Computed values

The (001) surface of Ta3Zn (space group P4/nmm) was studied in r²SCAN, where its work function equals 4.56 eV.
Within r²SCAN, Sr2SnO4 (space group Pbam) is found to have a bulk modulus of 116 GPa. Experiment gives Sr2SnO4 (I4/mmm) a bulk modulus of 122 GPa (powder, synchrotron XRD in a diamond anvil cell).
Within r2SCAN+rVV10, SnGaNi2 (space group No. 31) is found to have a bulk modulus of 140 GPa.
BeGa2SiN4 (space group Pna21) was studied in an optimally tuned hybrid with spin-orbit coupling, where its calculated band gap equals 5.58 eV.
Within r²SCAN, Pd2RhCo2 (space group No. 139) is found to have a density of 10.77 g/cm³, a cohesive energy of 4.62 eV/atom and a states at Fermi level of 0.79 per eV per atom.
Ca15GeSe6S10 (space group No. 229) was studied in r2SCAN+rVV10, where its shear modulus equals 41 GPa and its Young's modulus equals 101 GPa.
In2IrLi (space group No. 225) was studied in GGA-PBEsol, where its shear modulus equals 43 GPa and its Young's modulus equals 115 GPa.
Within r²SCAN, Zr3CS4 (space group No. 166) is found to have a volume of 20.5 Å³/atom.
Within RPBE, a Rh7Mg4As6(111) slab (space group No. 229) is found to have an adsorption energy of H by RPBE of -0.26 eV, an adsorption energy of CH3 by RPBE of 0.79 eV and an adsorption energy of H less that of CH3 by RPBE of -1.04 eV.
The (010) surface of BiGaSn2O8 (space group Immm) (on: anion) was studied in r²SCAN, where its adsorption energy of H on an anion equals -1.75 eV.
ordered Sb2Se2.625S0.375 (space group No. 2) was studied in r2SCAN+rVV10, where its formation energy equals -0.29 eV/atom.
Within HSE, SiC53 (space group No. 216) is found to have a volume of 5.7 Å³/atom.
Cu3SrO4 (space group No. 65) was studied in HSE, where its calculated least direct gap equals 3.39 eV, its density equals 5.27 g/cm³ and its energy above competing phases equals 4 meV/atom.
Within r²SCAN, CoAcSi (space group No. 198) is found to have a shear modulus of 35 GPa and a Young's modulus of 94 GPa.
Ga2Nb5O10 (space group Amm2) was studied in r²SCAN, where its bulk modulus equals 88 GPa.
Within r²SCAN, CuSi2N3 (space group No. 36) is found to have a density of 4.52 g/cm³, an energy above competing phases of 136 meV/atom and a cohesive energy of 5.46 eV/atom.
Within r²SCAN, Li2SiO3 (space group No. 36) is found to have a formation energy of -2.73 eV/atom. When it is measured, the formation enthalpy is -1648.1 kJ/mol, or -2.8469 eV/atom (298 K).
Within r²SCAN, TiB2 (space group C2/m) is found to have a volume of 9.1 Å³/atom. Measurements on TiB2 (P6/mmm) find a volume of 8.55 Å³/atom (diffraction).
AgCa3Si3 (space group No. 44) was studied in r²SCAN, where its shear modulus equals 33 GPa and its Young's modulus equals 84 GPa.
La3ThV4O12 (space group Pm) was studied in r²SCAN, where its formation energy equals -3.30 eV/atom.
Ti2Bi2NaKO8 (space group No. 4) was studied in r2SCAN+rVV10, where its density-of-states mass of the electrons equals 2.77 mₑ, its density-of-states mass of the holes equals 5.38 mₑ, its electrons' least distance to the next band, among the states near their edge equals 0.00 eV, its electron mass in the lightest direction equals 0.75 mₑ, its distance from the electrons' edge to the other spin's equals 0.00 eV and its electrons' distance to the next band at their edge equals 0.00 eV.
ZnGd3O (space group No. 221) was studied in r2SCAN+rVV10, where its formation energy equals -1.34 eV/atom.
Within r²SCAN, CsRhPd3Te2 (space group Amm2) is found to have a formation energy of -0.41 eV/atom.
Be6HgH12 (space group R-3) was studied in r2SCAN+rVV10, where its density equals 2.44 g/cm³, its energy above competing phases equals 41 meV/atom and its cohesive energy equals 2.79 eV/atom.